First-principles data

crystal; space group; case; method; remark; result; experiment
Be2(BO3)Br; P3; -; r2SCAN+rVV10; -; E_f -2.48 eV/atom; -
Ni2Ga5; R-3m; non-spin-polarized; DFT (r2SCAN); -; B_0 92 GPa; -
KBa3CuO4; I4mm; -; DFT (PBE); -; magnetization M 0.00 μB/atom; -
Cs2TlScF6; Fm-3m; -; DFT (r2SCAN); -; "mass per unit volume 5.08 g/cc; formation energy ΔE_cp relative to the most competing phases -5 meV atom⁻¹; cohesive energy (E_coh) 4.62 eV/atom"; -
Li4PtHgGe2; R3m; -; DFT (r2SCAN); -; volume 14.9 Å³ per atom; -
La2Th4Pb2C; I4/mmm; -; r2SCAN+rVV10; the magnetic order is undecided; magnetization M 0.15 μB/atom; -
lutetium(III) hydroxide; R3c; -; hybrid DFT (HSE06); -; theoretical E_g 6.07 eV; -
CoNiB2; Pmn21; -; DFT (r2SCAN); -; "mass per unit volume 7.46 g/cc; formation energy ΔE_cp relative to the most competing phases 3 meV atom⁻¹; cohesive energy (E_coh) 5.70 eV/atom; density of states at the Fermi level 0.39 per eV per atom"; -
SrZr2N2I4; P21/m; -; r2SCAN+rVV10; -; volume 30.6 Å³ per atom; -
LuHfTaO6; Cm; -; r2SCANh; -; "theoretical direct band gap 4.99 eV; mass per unit volume 10.09 g/cc; formation energy ΔE_cp relative to the most competing phases 97 meV atom⁻¹"; -
Nb4Te17I4; C2/c; -; hybrid DFT (HSE06); -; theoretical direct band gap 1.46 eV; -
sodium iron trifluoride; Pnma; -; a study of an altermagnet's splitting in HSE06 (with r2SCAN+rVV10's k-mesh correction); from a coarse k-mesh; average altermagnetic spin splitting (HSE06) 0.003 eV; -
Mn2MoO4; Fd-3m; -; DFT (r2SCAN); -; magnetization M 1.14 μB/atom; -
elpasolite K2LiAlF6; -; -; G0W0 from r2SCAN; -; theoretical E_g,dir − E_g (G0W0, no excitonic effects) 0.00 eV; -
NaCa2Fe2O5; C2; -; r2SCAN+U; -; volume 11.6 Å³ per atom; -
La3Sn2Si; Pnma; -; a learned potential, which relaxed it where DFT didn't; -; "relaxed volume (MLIP only) 29.43 Å³ per atom; formation energy from geometry optimization with a machine learning interatomic potential alone -0.784 eV/atom; energy above hull (E_hull) from relaxation with only a machine learning interatomic potential 102 meV atom⁻¹"; -
Th2AsON; I-4m2; -; hybrid DFT (HSE06); -; theoretical E_g 1.31 eV; -
V5W7Os4; P2; -; DFT (r2SCAN); -; volume 14.7 Å³ per atom; -
LaIr2PtIn4; P4/mmm; -; DFT (r2SCAN); -; magnetization M 0.00 μB/atom; -
AlHAsO4(OH); Cm; -; r2SCAN+rVV10; -; volume 8.5 Å³ per atom; -
YRh3Si2; Imma; -; DFT (r2SCAN); -; volume 15.7 Å³ per atom; -
Gd4B3C4; P2/m; -; DFT (r2SCAN); -; volume 14.4 Å³ per atom; Gd4B3C4 (P-1): volume 14.27 Å³/atom (293 K, diffraction)
cobalt(II) hydroxide; C2/m; -; r2SCAN+U+rVV10; -; volume 7.9 Å³ per atom; -
Cr2SiO4; Fddd; -; DFT (PBE); -; "mass per unit volume 4.12 g/cc; formation energy ΔE_cp relative to the most competing phases 191 meV atom⁻¹; cohesive energy (E_coh) 5.56 eV/atom"; -